DFT results

Compound  Space group  System  Functional  Remark  IP [eV]  measured
monoclinic hafnium dioxide (010)  -  10.3 Å thick film  PBEsol  -  3.63  -
BaAg2TiSe4 (010)  I222  11.2 Å thick film  PBEsol  -  5.47  -
CdZn2SSe2 (11-20)  P3m1  10.1 Å thick film  PBEsol+D3  -  5.74  -
Mg2CdZnO4 (11-20)  P3m1  5.0 Å thick film  PBE  -  5.62  -
InScNP  R3m  (11-20) surface, 7.5 Å film  PBE  -  4.94  -
HgSO4  Pmn21  (100) surface, 16.4 Å film  r²SCAN  -  7.84  -
cubic aluminium arsenide (110)  -  8.1 Å thick film  PBE+D4  -  5.36  AlAs (F-43m): ionisation energy = 6 eV
wurtzite InN  P63mc  (10-10) surface, 12.4 Å film  HSE06  -  5.62  -
BiSbSe2Te  C2/m  2D sheet, 1-layer-thick film  optB86b-vdW  -  5.75  -
InGaS2  Pmn21  (100) surface, 9.4 Å film  HSE06@PBE  -  6.25  -
YScInN3 (010)  Imm2  9.5 Å thick film  PBE  -  3.88  -
Al3AsSb2 (010)  Imm2  19.1 Å thick film  HSE06  -  5.34  -
Li4SSe (11-20)  R-3m  6.2 Å thick film  revTPSS  -  5.30  -
Li2ZrMoO6  R-3  (11-20) surface, 5.1 Å film  HSE06@PBE  -  8.15  -
SnSiO4 (100)  I-4  5.3 Å thick film  PBE  -  7.71  -
Hf3SSe5  R3  2D sheet, 1-layer-thick film  rev-vdW-DF2  -  5.79  -
HfSSe  -  2D sheet  LAK  -  6.12  -
cotunnite-type calcium dihydride (100)  -  14.8 Å thick film  PBE  -  5.35  -
orthorhombic tritantalum pentanitride (001)  -  15.5 Å thick film  PW91  -  4.70  Ta3N5 (orthorhombic, Cmcm): ionisation energy = 6.2 eV (nanostructure, UPS)
rock salt barium monoxide (001)  Fm-3m  5.5 Å thick film  HSE06@PBE  -  4.13  BaO (Fm-3m): ionisation energy = 5 eV (photoemission threshold)
In2PSb (11-20)  R3m  8.8 Å thick film  PBEsol  -  4.86  -
lead difluoride (001)  P2_12_12_1  16.1 Å thick film  PW91  -  6.27  -
CaBGeP  -  film with its surfaces parallel to the (100) planes, thickness ≈ 8 Å, indices referred to the ordered cell, Zr substituted for the outermost Ge  HSEsol  -  3.49  -
Sb4Se3Te3  Cm  2D sheet, 2L  LDA  doubtful  5.31  -